First-principles data

Crystal  Symmetry  Case  Method  Remark  Calculated band gap [eV]  measured
CaMg2Te3  P-3m1  -  RS-DDH  -  1.73  -
SrCdOTe  P63mc  -  DFT (PBEsol)  -  1.15  -
ordered Zn0.5Hg0.5Se  P3m1  in the CdHgSe2 lattice  MN12-SX  -  0.36  -
vanadium (V)  Im-3m  -  BLYP  -  0.00  band gap 0 eV (a metal, no gap)
CoNiGeSi3  R3m  +1.6% [0001] uniaxial strain  DFT-LDA  -  0.00  -
InCdVBr6  P312  in the InMnVBr6 lattice  hybrid DFT (HSE06)  -  0.00  -
IrSiGe  Pmn21  -  HSE12s  -  0.00  -
Ni2Ga2Al  P-3m1  -  hybrid DFT (HSE06)  -  0.00  -
Fe2As2O7  C2/m  -  hybrid DFT (HSE06)  doubtful: it relaxed to a cell whose proportions differ from the given one's by over 8%  2.08  -
LaSeCl  Pnma  -  evGW0@PBEsol  -  2.81  -
TiSi  P4/mmm  on the lattice of TiAl  rev-vdW-DF2  -  0.00  unstrained TiSi (Pnma): band gap 0 eV (metallic, no gap)
ZrNbC  P-62m  in the ZrWC lattice  DFT (r2SCAN)  -  0.00  -
ScPtLi2  P4/mmm  at 10 GPa  hybrid DFT (HSE06)  -  0.00  -
InAsO4  Cmcm  -  PBE0  -  4.14  -
Ti2InN  R-3m  -  AM05  -  0.00  Ti2InN (Cr2AlC type, P63/mmc): band gap 0 eV (a metal, no gap)
ZrNbSe4  I-4m2  -  LDA (VWN)  -  0.00  -